| formula | symmetry | system | functional | remark | result | observed |
|---|---|---|---|---|---|---|
| W2MoSe4Te2 | P3m1 | - | PBEsol+DMFT | - | largest long-lived d-shell local moment in the paramagnetic state 0.062 μB; maximum short-time (τ = 0) d-shell moment 1.765 μB | - |
| tin ditelluride | P63mc | -1.5% axial strain in the [0001] direction | r2SCAN+D3(BJ) | - | mean ε_trans 0.332 % | - |
| C20H8F2Mn2O8S2 | P-1 | - | DFT (LDA) | doubtful | average electron effective mass 5.51 m₀ | - |
| triuranium octoxide | Cmmm | biaxial ε∥ = +1.5%, (010) plane | hybrid DFT (HSE06) | - | cell volume per atom 15.4 Å3/atom | unstrained U3O8 (C222): volume 15.08 Å³/atom (diffraction) |
| Al3Cu3MoNb | Pmm2 | - | OFR2 | - | density of states within about 0.2 eV of the Fermi energy 0.565 states/eV per atom | - |
| C15 Fe2La | - | - | hybrid DFT (HSE06) | - | magnetic moment per atom 1.70 μB/atom | - |
| MgSrO4 | C2 | biaxial ε∥ = +1%, (100) plane | RS-DDH | - | theoretical min. direct gap 6.479 eV; median energy of optical excitations 13.07 eV | - |
| N2O | Pnma | at 8 GPa | GAM | doubtful | average electron effective mass 1.90 m₀ | - |